Calculated properties

According to PBE, ordered Mg$_{0.5}$Zn$_{2.5}$P$_{2}$ [P$\bar{4}$2m] (lattice fixed to that of MgZn$_{5}$As$_{4}$) (remark: doubtful) has a N(E) within ~0.2 eV of E$_{F}$ of 0.140 states/eV per atom.
At the PBE level, KAsO2 [R-3m] shows a formation energy of -1.05 eV atom⁻¹.
At the r2SCAN+SOC level, BeLa$_{2}$Sb$_{2}$Te [P$\bar{6}$m2] (pressurized to 6 GPa) (remark: doubtful: the gap is so narrow that the bands may be inverted) shows a m$_{h}$* (harmonic average over directions) of 0.377 m0.
At the LAK level, AgInPCl [P3m1] shows a m$_{h}$* (harmonic average over directions) of 0.297 m0.
At the PBE level, Y$_{3}$Fe$_{13}$Si$_{2}$ [P6/mmm] shows a formation energy of -0.20 eV atom⁻¹.
At the PBE level, Ba2TiZrO6 [P4/mmm] shows a theoretical E$_{g}$ of 2.24 eV. When Ba2TiZrO6 (alloy, Pm-3m) is measured, the band gap is 3.3 eV (diffuse reflectance).
At the PBE level, Ni$_{3}$Ga$_{2}$Sb$_{2}$ [C2/m] (under uniaxial strain of +3% in the [100] direction, other dimensions fixed) shows a N(E) within ~0.2 eV of E$_{F}$ of 0.470 states/eV per atom, an energy difference ΔE with respect to the unstrained lattice of 6.416 meV atom⁻¹ and a uniaxial normal stress (compression negative) of 4.054 GPa.
According to PW91, ordered Hg$_{0.4}$Mg$_{0.6}$S$_{0.8}$Se$_{0.2}$ [R3m] (+1% equibiaxial strain in (0001)) has an electron band mass of 0.11 m0.
At the MS2 level, Hf$_{2}$Ag [Cmmm] (remark: doubtful: it includes the strain energy of another functional's geometry) shows an energy difference ΔE with respect to the I4/mmm ordered configuration of 230.2 meV atom⁻¹.
According to rev-vdW-DF2, heazlewoodite (trinickel disulfide) (-1.5% equibiaxial strain in (0001)) has a N(E) within ~0.2 eV of E$_{F}$ of 0.404 states/eV per atom, an energy difference ΔE with respect to the unstrained lattice of 5.854 meV atom⁻¹ and an avg. in-plane stress (+ = tension) of -4.694 GPa.
At the WC level, In3GaTe2Se2 [F222] shows an average volume per atom of 28.4 A^3/atom.
At the PBE level, CaSnZr$_{2}$O$_{6}$ [P4/mmm] (remark: doubtful: it includes the strain energy of another functional's geometry) shows a formation energy of -2.72 eV atom⁻¹.
At the LDA level, TaRe [Cmmm] shows a N(E) within ~0.2 eV of E$_{F}$ of 0.527 states/eV per atom and an average Fermi velocity of 7.030 10⁵ m/s.
At the SevenNet-l3i5 (machine-learned potential) level, Pt$_{6}$CoNiSi$_{8}$ [Cm] (+1% equibiaxial strain in (001)) shows an average volume per atom of 14.7 A^3/atom.
At the HSE06@PBE level, wurtzite GaN [P63mc] shows a theoretical direct gap E$_{g}$,dir of 2.918 eV. As measured, it has a band gap of 3.4 eV (2H).
At the PBEsol level, Na3PS4 [I-43m] shows an average volume per atom of 20.7 A^3/atom. In experiments on Na3PS4 (P-421c), the volume is 21.44 Å³/atom (300 K, diffraction).
According to rigid-ion Morse (force field), ScAlO3 [R3c] (+1.6% biaxial strain in the (0001) plane) has an energy difference ΔE with respect to the unstrained lattice of 7.540 meV atom⁻¹ and an avg. in-plane stress (+ = tension) of 7.373 GPa.
At the r2SCAN+rVV10 level, an isolated sheet of vanadium(III) oxychloride (+1% in-plane biaxial strain) shows an EA of 5.58 eV.
According to PBEsol, ordered TiTa$_{0.5}$Nb$_{0.5}$O$_{4}$ [Pm] (+0.8% equibiaxial strain in (100)) has an average volume per atom of 11.1 A^3/atom.
At the LDA (VWN) level, ordered Mn$_{3}$Si$_{0.5}$Sn$_{0.5}$C [P4/mmm] (lattice fixed to that of Mn$_{6}$GaSnC$_{2}$) shows a N(E) within ~0.2 eV of E$_{F}$ of 0.743 states/eV per atom, a spin polarization around the Fermi energy of -35.72 % and a maximum site-projected spin moment of 0.935 Bohr magnetons.
According to PBEsol, ordered Sc$_{0.5}$In$_{0.5}$N [Pm] (uniaxial strain ∥ [100]: -1.5%) has an average volume per atom of 11.8 A^3/atom.
According to r2SCAN+D3(BJ), Al2Ge4O11 [P-1] (+1% uniaxial strain along [010]) has a lattice parameter a of 5.271 Å, a length of lattice vector b of 5.352 Å, a c of 9.425 Å, a ρ of 3.765 g/cm^3, an average nearest-neighbor distance of 1.738 Å and a shortest center-to-vertex distance in the O coordination polyhedron of 1.691 Å.
According to rev-vdW-DF2, sulfur [P3$_{2}$21] has an average volume per atom of 23.4 A^3/atom. As measured, S (Fddd) has a volume of 26.15 Å³/atom (293 K, diffraction).
At the optB88-vdW level, MgReSbBi [I4/mmm] (at 3 GPa) shows a N(E) within ~0.2 eV of E$_{F}$ of 0.791 states/eV per atom.